hybrid DFT (HSE06) run on iron antimonate (FeSbO₄) [I4₁md] finished: calculated energy gap = 2.86 eV
r²SCAN+rVV10 run on KMn₃S₆ (potassium manganese sulfide) [P3̄m1] finished: ΔEf = -0.89 eV per atom
hybrid DFT (HSE06) run on SrBiO₂Cl [Cmcm] finished: calculated direct band gap = 4.60 eV [expt.: band gap 3.5 eV (powder)]
DFT (r2SCAN) run on Sr₂SF₂ [P3̄m1], (011̄1) surface finished: surface formation energy = 0.42 J/m2
DFT (r2SCAN) run on Ti₄NbN₄ (titanium niobium nitride) [I4/m], (310) surface finished: work function Φ = 3.01 eV
DFT (r2SCAN) run on intermetallic Ti₅Co [Cmcm] finished: volume per atom = 15.9 Å3/atom
DFT (r2SCAN) run on Cs₂V₄O₉ (cesium vanadium oxide) [I4̄2d] finished: ρ_calc = 4.08 g/cc, energy relative to the most stable decomposition products = -15 meV atom⁻¹, atomization energy per atom = 5.65 eV per atom
DFT (r2SCAN) run on SrCaAl4O8 [P21], (010) surface finished: surface formation energy = 1.52 J/m2
DFT (r2SCAN) run on Mo5B6 [Cmmm] finished: ΔEf = -0.46 eV per atom
DFT (r2SCAN) run on Cu₃AsO₄ [P3̄m1] finished: ΔEf = -0.77 eV per atom
hybrid DFT (HSE06) run on MgVO₃ (magnesium vanadium oxide) [P1̄] finished: calculated energy gap = 3.00 eV
hybrid DFT (HSE06) run on skutterudite Ge₃Ir₂S₃ finished: calculated energy gap = 1.58 eV
r²SCAN+rVV10 run on MgHgTe2 [P-4m2] finished: volume per atom = 34.0 Å3/atom
DFT (r2SCAN) run on Ruddlesden-Popper Ba2ZrO4 [I4/mmm] finished: volume per atom = 16.9 Å3/atom [expt.: volume 17.16 Å³/atom (diffraction)]
DFT (r2SCAN) run on NaBiO₂ (sodium bismuth oxide) [C2/c] finished: ρ_calc = 7.09 g/cc, energy relative to the most stable decomposition products = -19 meV atom⁻¹, atomization energy per atom = 3.73 eV per atom
DFT (r2SCAN) run on Ag₃Ni₃TeO₈ [C2/m] finished: bulk modulus = 116 GPa